First-principles data

Hf5SnSb2 (space group I4/mcm) | HSE06 | calculated VBM–CBM gap 0.0 eV
Ca2PdAl3 (space group P6_3/mmc), (10-10) face, 4.8 Å slab | vdW-DF3-opt2 | calculated VBM–CBM gap 0.0 eV
Sr2La2CoTe2O12 (space group R-3) | r2SCAN (remark: doubtful: two programs disagree under PBEsol) | volume per atom 13 A^3/atom
Sr2SnO4 (space group P4_2/ncm) | HSE06 | calculated max. energy gap near EF 4.609 eV | calculated energy gap between occupied and unoccupied states 4.609 eV [observed: Sr2SnO4 (Cmce): optical gap = 4.6 eV (roughly, at an unstated temperature, by optical absorption)]
NaAcPb2Se4 (space group I-4m2) | PBEsol | formation energy -1.1 eV/atom
CaRhNiSi2 (space group I-4m2) | PBEsol | density of states within about 0.2 eV of the Fermi energy 0.563 states/eV per atom | Voigt–Reuss–Hill shear modulus 62.64 GPa | Young's modulus (Voigt–Reuss–Hill average) 160.9 GPa | elastic stiffness c11 188.9 GPa | elastic stiffness c12 74.12 GPa | elastic stiffness c13 99.78 GPa
Hf2NbSiC4 (space group Pmc2_1), neutral Hf-site vacancy (site 1 of 2), 32-atom host supercell | LDA (remark: doubtful: the average over energy may be far from the value at the Fermi level itself, and can even change the other way) | density of states within about 0.4 eV of the Fermi energy 0.225 states/eV per atom
Cu4GaP10 (space group R3m) | HSE06 | density of states within about 0.4 eV of the Fermi energy 0.293 states/eV per atom